Task: estimate the DFT-r2SCAN result for Zn2InGaP2O2 [Pm] (2/2 superlattice).
Answer: DOS within ~0.4 eV of EF 0.076 states/eV per atom

Task: estimate the MACE-MPA-0 (machine-learned potential) result for CrMoP2 [P-6m2] (2/2 superlattice).
Answer: bulk modulus B 198 GPa

Q: What does PBEsol+D3 give for BaCa2Mg [P4mm]?
A: The V/N is 39 Å³/atom.

Q: What does PET-OMat-S (machine-learned potential) give for FeRuNi2Au4 [P4mm] (1 + 1 superlattice)?
A: The Hill-averaged shear modulus GH is 38.83 GPa, the modulus of elasticity (Hill average) is 107.6 GPa, the elastic tensor component C11 is 233.3 GPa, the elastic tensor component C12 is 116.6 GPa, the elastic tensor component C13 is 134.8 GPa and the elastic tensor component C33 is 175.2 GPa.

Task: estimate the PBE0 result for RbKO2 [C2/m] (2/2 superlattice).
Answer: strong-absorption onset (α = 10 μm⁻¹) 5.383 eV, spectral reflectance at 589 nm 4.933 %, n(589 nm) 1.571, optical extinction coefficient at a wavelength of 589 nm 0.000, n(193 nm) 1.546 and optical extinction coefficient at a wavelength of 193 nm 0.077

Experimentally, ZrGeO4 (I41/amd) has a = 6.694, c = 6.265 Å (powder, X-ray diffraction).
Task: estimate the DFT-HSE06 result for zirconium germanate [I41/amd].
Answer: unit cell dimension a 6.701 Å, length of lattice vector c 6.258 Å, ρ 5.386 g/cm³, mean nearest-neighbour distance 1.803 Å and mean interatomic distance between zirconium and its 8 nearest neighbouring atoms 2.212 Å

Q: What does HSE06+BSE give for Y2CuAgO4 [P-3m1] (2/2 superlattice)?
A: The n_BSE(589 nm) is 2.300.

Task: estimate the SevenNet-l3i5 (machine-learned potential) result for MoRh2Al3 [P4/mmm] (remark: doubtful: it relaxed to a cell whose proportions differ from the given one's by over 8%).
Answer: V/N 14 Å³/atom